{"formula": "Zr5Ru3", "sg": "P4/mmm", "case": "-1.5% uniaxial strain along [110]", "xc": "DFT (r2SCAN)", "remark": "without LO-TO splitting", "highest optical phonon frequency at Γ [cm⁻¹]": 251}
{"formula": "InAl2B2As5", "sg": "R3m, rhombohedral", "xc": "MACE-MPA-0 (machine-learned potential)", "average volume per atom [A^3/atom]": 21}
{"formula": "InGaY4N6", "sg": "Cm, monoclinic", "xc": "GW (G₀W₀@r²SCAN)", "theoretical electronic band gap [eV]": 1.9}
{"formula": "RhPt5", "sg": "C2/m, monoclinic", "xc": "DFT-PBEsol", "remark": "without LO-TO splitting", "highest optical phonon frequency at Γ [cm⁻¹]": 212}
{"formula": "Cu2TeI3Br3", "sg": "P1", "xc": "HSE06+D3(BJ)", "remark": "doubtful: this method may have relaxed the cell to another structure than the given one", "theoretical electronic band gap [eV]": 1.8}
{"formula": "CoAuIn", "sg": "Imma", "xc": "hybrid DFT (HSE06)", "bulk modulus B [GPa]": 117}
{"formula": "Cs4Br2IClF4", "sg": "Amm2, orthorhombic", "xc": "DFT (r2SCAN)", "remark": "without LO-TO splitting", "highest optical phonon frequency at Γ [cm⁻¹]": 338}
{"formula": "Be2Cd2ZnTe5", "sg": "R3m, rhombohedral", "xc": "DFT (r2SCAN)", "average volume per atom [A^3/atom]": 29}
{"formula": "Cd2Hg2ZnTe5", "sg": "R3m, rhombohedral", "xc": "HSEsol", "conduction-band effective mass [m_0]": 0.05}
{"formula": "SrTa2O6", "sg": "C2/m", "measured": "SrTa2O6 (Pnma): volume 13.12 Å³/atom (diffraction)", "xc": "DFT (r2SCAN)", "average volume per atom [A^3/atom]": 15}
{"formula": "NdInOSe2", "sg": "P4/nmm, tetragonal", "case": "at 4.5 GPa", "xc": "PBEsol+SOC", "magnetization M [μB per atom]": 0.6}
{"formula": "MgCdZnSe2S", "sg": "P1, triclinic", "xc": "hybrid DFT (HSE06)", "average volume per atom [A^3/atom]": 25}
{"formula": "HfTi2Ru3", "sg": "P4/mmm, tetragonal", "xc": "DFT (r2SCAN)", "ρ [g/cc]": 10.49, "nearest-neighbor distance averaged over all atoms [Å]": 2.690, "cell parameter a [Å]": 3.124, "c-axis lattice parameter [Å]": 9.367, "mean distance d_avg of the 14 nearest atoms from the Hf site [Å]": 2.923}
{"formula": "BaScZn4", "sg": "Pmmm, orthorhombic", "xc": "DFT (LDA)", "remark": "without LO-TO splitting", "highest optical phonon frequency at Γ [cm⁻¹]": 258}
{"formula": "Pt2IrCu3", "sg": "P4/mmm, tetragonal", "xc": "HISS", "average volume per atom [A^3/atom]": 13}
{"formula": "BaSrAsI", "sg": "R3m, rhombohedral", "xc": "DFT (LDA)", "theoretical lowest direct band-gap energy E_dir [eV]": 1.108}
{"formula": "MgHg2Zn3Te6", "sg": "P3m1, trigonal", "case": "-1.2% uniaxial strain along [0001]", "xc": "DFT-PBEsol", "average volume per atom [A^3/atom]": 31}
{"formula": "YScO4", "sg": "Cm", "xc": "DFT-PBEsol", "average volume per atom [A^3/atom]": 12}
{"formula": "K5H4F", "sg": "R-3m, rhombohedral", "xc": "hybrid DFT (HSE06)", "lowest optical-branch frequency at the BZ center (negative for an imaginary mode) [cm⁻¹]": 49.77}
{"formula": "inverse perovskite La3InO", "case": "+0.75% uniaxial strain along [110]", "xc": "DFT (LDA)", "N(E) within ~0.2 eV of E_F [states/eV per atom]": 0.658}
{"formula": "Hf2CN4", "sg": "P-3m1, trigonal", "case": "-1% uniaxial strain along [0001]", "xc": "DFT (LDA)", "average volume per atom [A^3/atom]": 12}
{"formula": "Bi2As2STe5", "sg": "R3m, rhombohedral", "xc": "r²SCAN+rVV10", "E_f [eV per atom]": -0.1}
{"formula": "CaAsN", "sg": "P2_1/m, monoclinic", "xc": "rev-vdW-DF2", "remark": "without LO-TO splitting", "highest optical phonon frequency at Γ [cm⁻¹]": 698}
{"formula": "ScPtNiZn", "sg": "I-4m2, tetragonal", "xc": "DFT-PBEsol", "bulk modulus B [GPa]": 158}